Calculated properties

At the PBE+D3(BJ) level, ordered Cd0.25Zn0.75O (Cm, no. 8) (at 12 GPa) shows a calculated smallest direct gap of 0.392 eV. Experimentally, Cd0.25Zn0.75O (alloy, P63mc) has a band gap of 2.46 eV (film, near-band-edge luminescence). According to PBEsol, In1 O2 Sc1 Se1 (P2/m, no. 10) (at 5 GPa) has a calculated band-gap energy of 0.0 eV. According to PBEsol, NaFeO2 (sodium ferrite) (C2/m, no. 12) (-2% uniaxial strain along [001]) has a calculated band-gap energy of 0.0 eV. At the PET-OMat-S (machine-learned potential) level, ordered Ge0.875Si0.125 (Cmm2, no. 35) (+2% biaxial strain in the (001) plane) shows a mean atomic volume of 24 Å³/atom. According to SCAN, Al1 N4 Sc2 Y1 (P1, no. 1) (P1 order with 58% unlike pairs) has a conduction-band effective mass of 0.31 mₑ. At the PBEsol level, ilmenite-type magnesium metastannate shows a calculated smallest direct gap of 2.911 eV. According to r2SCAN, Ti3Si5C8 (P-4) has a mean atomic volume of 11 Å³/atom. At the PBE0@PBE level, orthorhombic-I hafnium dioxide shows a calculated smallest direct gap of 6.583 eV. In the lab, HfO2 (monoclinic, P21/c) shows a smallest direct gap of 5.61 eV (powder, 300 K, diffuse reflectance). At the PET-OMat-S (machine-learned potential) level, AgLiTcCl6 (R3) (remark: doubtful: it includes the strain energy of another functional's geometry) shows an E_form of -1.1 eV atom⁻¹. At the PBE level, Ge1 V3 (Pm-3n, no. 223) (on the lattice of V3Sn) shows a calculated band-gap energy of 0.0 eV. Measurements on unstrained Ge1 V3 (Pm-3n) find a band gap of 0 eV (a metal, no gap). At the PBEsol level, As2 Br2 Hg1 In2 (C2, no. 5) (remark: doubtful: it includes the strain energy of another functional's geometry) shows an E_form of -0.3 eV atom⁻¹. At the GFN1-xTB (tight binding) level, Zr2CuSe4 (Fd-3m) (+0.5% biaxial strain in the (110) plane) shows a DOS within ~0.4 eV of E_F of 0.866 states/eV per atom, an E(ε) − E(0) of 0.421 meV per atom and a mean in-plane stress (negative in compression) of 0.484 GPa. At the PBE level, Ba2 O6 Ti1 Zr1 (Amm2, no. 38) (-1% biaxial strain in the (100) plane) (remark: without LO-TO splitting) shows a highest-frequency Γ mode without LO–TO splitting of 670 cm^-1. At the PBEsol level, Fe1 Hf1 O6 Sr2 (Fm-3m, no. 225) (-1.6% biaxial strain in the (001) plane) shows a mean atomic volume of 12 Å³/atom. At the PBE level, a sheet of MoTe2 shows a mean nearest-neighbour distance of 2.730 angstrom, a thickness excluding van der Waals radii of 3.613 angstrom, a lattice parameter a of 3.545 angstrom and a mean Te-site bond distance (CN = 3) of 2.730 angstrom. At the rSCAN level, Y2Si2O7 (Fd-3m) (at 6 GPa) shows a calculated band-gap energy of 5.6 eV.